First-principles data

crystal; symmetry; case; functional; remark; result; lab value
InGa₄N₃Sb₂; Cm, no. 8; -; PBE; -; DOS within ~0.2 eV of EF 0.129 states/eV per atom; -
zinc blende mercury telluride; -; -; PBE; -; energy relative to wurtzite -8.64 meV/atom; -
Pr2NiO4; I4/mmm; -; PBEsol; -; "DOS within ~0.2 eV of EF 1.984 states/eV per atom; DOS spin polarization near EF 94.58 %; maximum local spin moment 1.616 Bohr magnetons"; -
D022 TaGa₃; -; -; PBEsol; -; V/N 15.4 A^3/atom; volume = 16.05 Å³/atom (diffraction)
LaAg; Pm3̄m, no. 221; lattice parameters set to ScAg values; PBEsol; -; calculated energy band gap 0.00 eV; -
ordered AlP₀.₂As₀.₈; Cm, no. 8; lattice parameters set to Ga₅PAs₄ values; PBEsol; doubtful; me* 0.31 m₀; -
PtPd2RuSi4; Pm; -; PBE; -; "density ρ 8.757 g/cm^3; average nearest-neighbor distance ⟨dNN⟩ 2.429 angstrom; lattice parameter a 5.624 angstrom; lattice parameter b 3.347 angstrom; lattice constant c 6.259 angstrom; lattice parameter β (conventional cell) 90.16 °"; -
YLuSi2O7; C2/m; -1% biaxial strain in the (100) plane; r2SCAN; -; "longest Y–X distance (X = first-shell neighbor) 2.318 angstrom; strain along the (100) plane normal 1.116 %"; -
zinc metastannate; R32, no. 155; relaxed from R3; revPBE; doubtful: it includes the strain energy of another functional's geometry; ΔE (vs. R32 phase) -0.050 meV/atom; -
iron(II) bromide; -; two-dimensional crystal; PBE; -; "DOS within ~0.2 eV of EF 0.845 states/eV per atom; DOS spin polarization near EF -100 %; maximum local spin moment 3.462 Bohr magnetons"; -
GeSiCSn; Pmm2, no. 25; under 16 GPa pressure; PBE; -; "DOS within ~0.2 eV of EF 0.230 states/eV per atom; avg. Fermi velocity vF 8.897 10⁵ m/s"; -
WTiS₂Se₂; P6̄m2, no. 187; -; PBE+D3(BJ); -; "density ρ 6.580 g/cm^3; average nearest-neighbor distance ⟨dNN⟩ 2.477 angstrom; lattice parameter a 3.271 angstrom; lattice constant c 12.36 angstrom; mean distance between the titanium site and the 6 closest atoms 2.520 angstrom"; -
Fe₂PtNi; Cmmm, no. 65; -; PBE; -; V/N 12.8 A^3/atom; -
SnSi₅C₆; P3m1, no. 156; -; PBE+D3(BJ); doubtful: it includes the strain energy of another functional's geometry; formation energy from the elements -0.04 eV/atom; -
VNbO4; Cmmm; +1% biaxial strain in the (001) plane; WC; -; calculated energy band gap 0.00 eV; -
InAl₂N₃; Cm, no. 8; (100)-plane biaxial strain: -0.8%; PBE; -; me* 0.22 m₀; -
SnWSe₄; P2/m, no. 10; under 1 GPa pressure; rev-vdW-DF2; -; "lattice parameter a 5.703 angstrom; lattice parameter b 3.564 angstrom; lattice constant c 6.903 angstrom; density ρ 7.333 g/cm^3; average nearest-neighbor distance ⟨dNN⟩ 2.576 angstrom; distance from tungsten to the closest atom in its first coordination shell 2.507 angstrom"; -
ordered MoS₁.₂₅Se₀.₇₅; Pm, no. 6; -; GFN1-xTB (tight binding); doubtful: it relaxed to a cell whose proportions differ from the given one's by over 8%; calculated energy band gap 0.94 eV; -
Cu2SnS3; Cc; -2.4% biaxial strain in the (001) plane; SevenNet-0 (machine-learned potential); -; V/N 19.9 A^3/atom; unstrained Cu2SnS3 (Cc): volume = 20.11 Å³/atom (diffraction)
HfZr₂Se₅Te; -; two-dimensional crystal; rev-vdW-DF2; -; work function Φ 5.19 eV; -
Cu₃S₂Se; P6̄m2, no. 187; -; PBE; -; calculated energy band gap 0.00 eV; -
cupric oxide; P4₂/mmc, no. 131; lattice parameters set to AgO values; PBE; -; "DOS within ~0.2 eV of EF 0.652 states/eV per atom; avg. Fermi velocity vF 2.637 10⁵ m/s"; -
GaBAsSb; P3m1, no. 156; -; MS2; -; V/N 19.3 A^3/atom; -
Ca2TiSnO6; Pmm2; -; r2SCAN; -; lowest zone-center optical phonon frequency (negative if imaginary) 67.83 1/cm; -
α-PbO2-type titanium dioxide; -; +1% uniaxial strain parallel to [001]; PET-MAD-S 1.6 (machine-learned potential); -; "strain energy per atom 0.878 meV/atom; uniaxial stress σ (positive in tension) 2.744 GPa"; -
PtZnSeTe; P4/mmm, no. 123; +2.4% uniaxial strain parallel to [110]; PBEsol; -; "DOS within ~0.2 eV of EF 0.343 states/eV per atom; avg. Fermi velocity vF 9.580 10⁵ m/s; strain energy per atom 6.216 meV/atom; uniaxial stress σ (positive in tension) 4.114 GPa"; -
ordered Ba₀.₅Ca₀.₅TiO₃; Imm2, no. 44; (001) plane strained biaxially by +2%, remaining dimensions unchanged; PBEsol; -; "average nearest-neighbor distance ⟨dNN⟩ 2.020 angstrom; distance from oxygen to the closest atom in its first coordination shell 1.857 angstrom; longest O–X distance (X = first-shell neighbor) 2.017 angstrom"; -
Mo5Si3; P63/mcm; -; PBE; -; DOS within ~0.4 eV of EF 0.831 states/eV per atom; -
L21 MnFe₂Si; -; -; PBEsol; -; formation energy from the elements -0.42 eV/atom; -
BaPbZr₂O₆; I4mm, no. 107; (001) plane strained biaxially by +1.6%, remaining dimensions unchanged; PBEsol; -; "strain energy per atom 7.187 meV/atom; half-trace of the in-plane stress tensor (compression negative) 5.217 GPa"; -
nickel; Fm3̄m, no. 225; -; LDA; -; "DOS within ~0.2 eV of EF 1.609 states/eV per atom; avg. Fermi velocity vF 2.926 10⁵ m/s; DOS spin polarization near EF -78.54 %; maximum local spin moment 0.639 Bohr magnetons"; ordered moment = 0.62 μB (for Ni, neutron scattering)
SnGeSiN₄; Cm, no. 8; (001) plane strained biaxially by +1%, remaining dimensions unchanged; PBEsol; -; "average nearest-neighbor distance ⟨dNN⟩ 1.915 angstrom; distance from nitrogen to the closest atom in its first coordination shell 1.782 angstrom; longest N–X distance (X = first-shell neighbor) 2.148 angstrom"; -